Q: What does PET-MAD-S 1.6 (machine-learned potential) give for Ru₃GeSi₂ (P4/mmm)?
A: The energy of formation is -0.51 eV/atom.

Task: estimate the PET-OMAD-S (machine-learned potential) result for Mg₄SbPN₆ (Cm).
Answer: shear modulus (Hill average) 69.49 GPa, Young's modulus (Hill average) 177.7 GPa, Poisson's ratio (Hill average) 0.278, longitudinal speed of sound in a polycrystal 7.737 km/s, transverse speed of sound in a polycrystal 4.287 km/s and elastic Debye temperature 617.2 K

Task: estimate the HSE06 result for SnPbSi (P3m1).
Answer: bulk modulus 46 GPa

Q: What does PBEsol give for La₂Mn₂O₃Te₂ (Immm)?
A: The lowest optical phonon at the zone centre (negative if imaginary) is 55.47 cm⁻¹.

Q: What does r2SCAN+D3(BJ) give for GaN (gallium nitride) (P4₂/mnm)?
A: The volume is 11.9 Å³/atom.
Experimentally, GaN (P63mc) has a volume of 11.52 Å³/atom (diffraction).

Task: estimate the rev-vdW-DF2 result for BaAl₂Se₂Te₂ (Cccm) (-1% uniaxial deformation along [100]).
Answer: computed smallest direct gap 2.435 eV

Q: What does N12 give for KTlS (P3m1)?
A: The computed smallest direct gap is 1.724 eV.

Q: What does r²SCAN give for ScGeS (P4/nmm)?
A: The phonon-limited resistivity at 300 K is 22.5 μΩ cm.

Task: estimate the PBEsol result for KPt₂Se₃ (R3̄m) (lattice parameters set to RbPt₂Se₃ values) (remark: doubtful).
Answer: mean electronic relative permittivity 9.756 and long-wavelength refractive index (mean over directions) 3.123

Task: estimate the r²SCAN result for orthorhombic copper germanide (-0.75% (001) biaxial strain).
Answer: density of states within about 0.2 eV of the Fermi level 0.268 states/eV per atom, energy relative to the unstrained cell 0.843 meV/atom and mean in-plane stress, positive in tension -1.335 GPa

Q: What does PET-OMat-S (machine-learned potential) give for rock salt barium oxide (Fm3̄m) (+0.5% (001) biaxial strain)?
A: The volume is 22.2 Å³/atom.

Q: What does PBEsol give for Ga₃Al₂P₂Bi₃ (R3m)?
A: The bulk modulus is 53 GPa.

Task: estimate the EAM (force field) result for WPt₂Cu (P4/mmm) (-0.75% (100) biaxial strain) (remark: without LO-TO splitting).
Answer: top optical phonon 202 cm-1

Q: What does PET-OMAD-S (machine-learned potential) give for CaCdC₂N₄ (R3̄m) ((2+2) SL)?
A: The volume is 13.6 Å³/atom.

Task: estimate the r²SCAN result for MgPt₂Ga (I4/mmm).
Answer: density of states within about 0.2 eV of the Fermi level 0.200 states/eV per atom, mean Fermi velocity 11.46 10⁵ m/s, Drude plasma energy (mean over directions) 7.041 eV, Drude plasma energy (in the basal plane) 5.431 eV, Drude plasma energy (along c) 9.473 eV and resistivity times mean free path, ρλ (mean over directions) 12.08 10⁻¹⁶ Ω m²

Task: estimate the HSE06 result for LuZr3Al8 (P3m1).
Answer: energy of formation -0.58 eV/atom

Task: estimate the PBEsol result for MgBeZnTe3 (P3m1).
Answer: energy of formation -0.47 eV/atom

Q: What does WC give for hexagonal InGaO3 (P63/mmc)?
A: The volume is 11.8 Å³/atom.
As measured, it has a volume of 11.42 Å³/atom (diffraction).

Q: What does r²SCAN give for Mn₃CoSn₈ (P422)?
A: The density is 7.864 g/cm³, the mean distance to the nearest neighbour is 2.777 Å, the lattice constant a is 6.640 Å, the lattice constant c is 5.620 Å and the mean distance from the Mn site to its 10 nearest neighbours is 2.861 Å.

Task: estimate the r²SCAN result for TiPdSi (F-43m).
Answer: energy of formation -0.71 eV/atom

Q: What does LAK give for Ba₃OS₂ (P3̄m1) (+1.6% uniaxial deformation along [11̄00])?
A: The energy relative to the unstrained cell is 0.846 meV/atom and the uniaxial stress, positive in tension is 0.714 GPa.

Q: What does SevenNet-0 (machine-learned potential) give for Ba₃LaO₄ (C2/m) (-1.5% (001) biaxial strain) (remark: without LO-TO splitting)?
A: The top optical phonon is 317 cm-1.

Q: What does HSE06 give for Ag₂FeBr₄ (Cmmm) (remark: doubtful: the cells may be in different spin or electronic states, so their differences needn't come from the stated change)?
A: The computed band gap is 2.28 eV.

Task: estimate the r²SCAN result for BeAu₂I₃Br (Cm) (remark: doubtful: this method may have relaxed the cell to another structure than the given one).
Answer: volume 34.1 Å³/atom